crystal; space group; case; experiment; functional; volume per atom [Å3/atom]
V2Se8I; #97; -; -; PET-MAD-S 1.6 (machine-learned potential); 26.9
HfZrSiO6; #3; +4.5% strain applied along the [010] axis; -; PBEsol; 20.8
CoAuSi2 (cobalt gold silicide); #31; -; -; PBE; 14.3
Fe2GeS4; Fd-3m; -; -; PBEsol; 15.8
ZrCl4; P2/c; at 2 GPa; ZrCl4 (P2/c) at ambient pressure: volume = 27.82 Å³/atom (diffraction); PBE+D3(BJ); 24.6
CdHgSe2 (cadmium mercury selenide); #156; +1.2% strain applied along the [1-100] axis; -; PBE; 30.5
NbW3Se2Te6; #6; -; -; PBE+D3(BJ); 23.6
Co4GeSi3; R3; +0.5% uniaxial strain along [0001]; -; LDA; 10.7